Simulation summary

Compound; Space group; System; experiment; Method; Remark; Result
TiMo₂RuN₄; P3̄m1; -; -; rev-vdW-DF2; -; density of states within about 0.2 eV of the Fermi level 0.660 states/eV per atom
ordered Hf₀.₅Zr₁.₅Ga; Fmm2; -; -; HSE12; -; density of states within about 0.2 eV of the Fermi level 0.705 states/eV per atom
CuGa2S4; I-4; -; -; GGA-PBEsol; -; density of states within about 0.2 eV of the Fermi level 0.761 states/eV per atom
YFe₂Ga₂C; P4/mmm; -; -; PBEsol+SOC; -; density of states within about 0.2 eV of the Fermi level 0.632 states/eV per atom
SrAg₂O₂; P3̄m1; -; -; GGA-PBEsol; -; "density of states within about 0.2 eV of the Fermi level 0.504 states/eV per atom; shear modulus (Hill average) 28.92 GPa; Young's modulus (Hill average) 78.97 GPa; elastic constant C11 135.6 GPa; elastic constant C12 67.45 GPa; elastic constant C13 88.69 GPa"
L12 Pt₃In; -; +0.8% (111) biaxial strain; -; r²SCAN+D3(BJ); -; "density of states within about 0.2 eV of the Fermi level 0.708 states/eV per atom; mean Fermi velocity 4.237 10⁵ m/s; energy relative to the unstrained cell 2.217 meV/atom; mean in-plane stress, positive in tension 2.713 GPa"
Ge₃SeS₅; R3; keeping the Pt₃SeS₅ lattice; -; DFT-LDA; -; density of states within about 0.2 eV of the Fermi level 0.157 states/eV per atom
BaCu₂P₂; P4/nmm; -; -; OFR2; -; density of states within about 0.2 eV of the Fermi level 0.401 states/eV per atom
Au₄Al₃; I4/mmm; +1.8% shear deformation between [110] and [001]; -; r2SCAN meta-GGA; -; "density of states within about 0.2 eV of the Fermi level 0.145 states/eV per atom; energy relative to the unstrained cell 0.675 meV/atom; shear stress 0.756 GPa"
Ag5In; P-62m; -; -; r²SCAN+rVV10; -; density of states within about 0.2 eV of the Fermi level 0.261 states/eV per atom
TiS; P63/mmc; -2.4% biaxial strain in the (10-10) plane; -; HISS; doubtful: the average over energy may be far from the value at the Fermi level itself, and can even change the other way; density of states within about 0.2 eV of the Fermi level 0.300 states/eV per atom
TaIr₅; Cmmm; +1.5% (001) biaxial strain; -; GGA-PBEsol; -; "density of states within about 0.2 eV of the Fermi level 0.638 states/eV per atom; energy relative to the unstrained cell 12.24 meV/atom; mean in-plane stress, positive in tension 8.764 GPa"
CoNiZnSi; F-43m; -; -; r2SCAN meta-GGA; -; "density of states within about 0.2 eV of the Fermi level 0.239 states/eV per atom; mean Fermi velocity 8.165 10⁵ m/s; spin polarisation near the Fermi level 24.70 %; largest spin moment on one atom 1.147 μB"
NbZnIn₂; P4/mmm; -; -; r2SCAN meta-GGA; -; "density of states within about 0.2 eV of the Fermi level 0.601 states/eV per atom; mean Fermi velocity 4.632 10⁵ m/s; Drude plasma energy (mean over directions) 4.927 eV; Drude plasma energy (in the basal plane) 4.877 eV; Drude plasma energy (along c) 5.026 eV; resistivity times mean free path, ρλ (mean over directions) 13.38 10⁻¹⁶ Ω m²"
Mn3Sn; Fm-3m; -; Mn3Sn (hexagonal, AB-stacked breathing kagome, P63/mmc): ordered moment 3 μB (for Mn, neutron diffraction); GGA-PBEsol; not the ground state; "density of states within about 0.2 eV of the Fermi level 1.271 states/eV per atom; mean Fermi velocity 1.515 10⁵ m/s; spin polarisation near the Fermi level 21.55 %; largest spin moment on one atom 2.586 μB"
Cu2In; C2/c; -1.2% biaxial strain in the (010) plane; -; r²SCAN+SOC; -; "density of states within about 0.2 eV of the Fermi level 0.273 states/eV per atom; energy relative to the unstrained cell 2.445 meV/atom; mean in-plane stress, positive in tension -2.108 GPa"
Ta2Ti3Ge; R-3m; -; -; r2SCAN meta-GGA; -; "density of states within about 0.2 eV of the Fermi level 1.225 states/eV per atom; Drude plasma energy (mean over directions) 2.898 eV; Drude plasma energy (in the basal plane) 2.919 eV; Drude plasma energy (along c) 2.854 eV; resistivity times mean free path, ρλ (mean over directions) 14.54 10⁻¹⁶ Ω m²; resistivity times mean free path, ρλ (in the basal plane) 14.66 10⁻¹⁶ Ω m²"
ZrPd₂Ga; Fm3̄m; -; -; DFT-LDA; -; "density of states within about 0.2 eV of the Fermi level 0.660 states/eV per atom; mean Fermi velocity 3.854 10⁵ m/s"
GaSbNP; P3m1; -; -; MS2; -; density of states within about 0.2 eV of the Fermi level 0.322 states/eV per atom
Nb7Au; P4/mmm; at 4 GPa; -; r²SCAN+SOC; -; density of states within about 0.2 eV of the Fermi level 0.834 states/eV per atom
TiNiSb; P4/nmm; -; -; MS0; -; density of states within about 0.2 eV of the Fermi level 0.572 states/eV per atom
Sc₂SbSe; P4/mmm; -; -; GGA-PBEsol; -; "density of states within about 0.2 eV of the Fermi level 0.453 states/eV per atom; mean Fermi velocity 5.535 10⁵ m/s; shear modulus (Hill average) 45.46 GPa; Young's modulus (Hill average) 114.4 GPa; elastic constant C11 133.8 GPa; elastic constant C12 79.11 GPa"
Mo₄C₃; R3m; -; -; HSE06 hybrid DFT; -; density of states within about 0.2 eV of the Fermi level 0.379 states/eV per atom
B19 WIr; Pmma; -; -; SCAN+rVV10; -; "density of states within about 0.2 eV of the Fermi level 0.571 states/eV per atom; mean Fermi velocity 5.660 10⁵ m/s"
eta-AuSn₄; Ccce; uniaxial strain ε = -0.8% along [001]; -; LDA (VWN); -; density of states within about 0.2 eV of the Fermi level 0.457 states/eV per atom
Sc3Ru2Au; P4/mmm; -; -; HSE06 hybrid DFT; -; density of states within about 0.2 eV of the Fermi level 0.353 states/eV per atom
TiNiCo₄; F4̄3m; -; -; r2SCAN meta-GGA; doubtful; "density of states within about 0.2 eV of the Fermi level 1.117 states/eV per atom; spin polarisation near the Fermi level -63.24 %; largest spin moment on one atom 1.804 μB"
Ti₃ReCo₂; P4/mmm; -; -; OFR2; -; density of states within about 0.2 eV of the Fermi level 0.705 states/eV per atom
Rh₄AgLi; Pmmm; -; -; HISS+SOC; -; density of states within about 0.2 eV of the Fermi level 0.532 states/eV per atom
ordered Cd₀.₈Mg₀.₂Te; R3̄m; -; -; GGA-PBEsol; -; "density of states within about 0.2 eV of the Fermi level 0.393 states/eV per atom; shear modulus (Hill average) 21.98 GPa; Young's modulus (Hill average) 58.16 GPa; elastic constant C11 82.82 GPa; elastic constant C12 38.17 GPa; elastic constant C13 42.75 GPa"
Ta₃ZrW₂; P4/mmm; keeping the Ta₃NbW₂ lattice; -; optB88-vdW; -; density of states within about 0.2 eV of the Fermi level 0.968 states/eV per atom
ZrPd5; Cmmm; -; -; GGA-PBEsol; -; "density of states within about 0.2 eV of the Fermi level 0.431 states/eV per atom; shear modulus (Hill average) 76.55 GPa; Young's modulus (Hill average) 202.9 GPa; Poisson's ratio (Hill average) 0.326; longitudinal speed of sound in a polycrystal 5.128 km/s; transverse speed of sound in a polycrystal 2.608 km/s"